First-principles data

Compound, Symmetry, Case, Method, Calculated band gap [eV], experimental value
rhombohedral Al5N2P2As, R3m, uniaxial strain ε = -2% along [1-100], r²SCAN+rVV10, 0.00, -
trigonal titanium tantalum nitride TiTaN2, P-3m1, keeping the HfTaN2 lattice, r²SCAN, 0.00, -
orthorhombic Si2CN4, Aea2, +1% (001) biaxial strain, HSE06, 5.78, -
trigonal In2Ga4P3Sb3, P3m1, -, r²SCAN+SOC, 0.00, -
wolframite-type ScNbO4, -, uniaxial strain ε = -2% along [001], GGA-PBEsol, 3.55, "ScNbO4 (P2/c): optical gap = 4.8 eV (from a fit with excitons, not a Tauc plot, at room temperature, by diffuse reflectance, on a powder)"
tetragonal LaLiBi2 intermetallic, P4/nmm, keeping the LaPdBi2 lattice, HSE06, 0.00, -
tetragonal Au2ZnSiS4, I-4, -, GW (G0W0 from r²SCAN), 1.51, -
orthorhombic Sn2Si5C, Cmm2, -, LAK, 0.00, -
Cr2AlGaS6, Cm, -, HSE06, 2.04, -
tetragonal Mg2Y2Ag3Au intermetallic, I4mm, -, HSE06, 0.00, -
Na2CdSiS3Te, Cm, -, GGA-PBEsol, 1.30, -
tetragonal CuHg2BS4, I-4, "ε = +1.5% along [100], all other strain components zero", HSE06, 1.24, -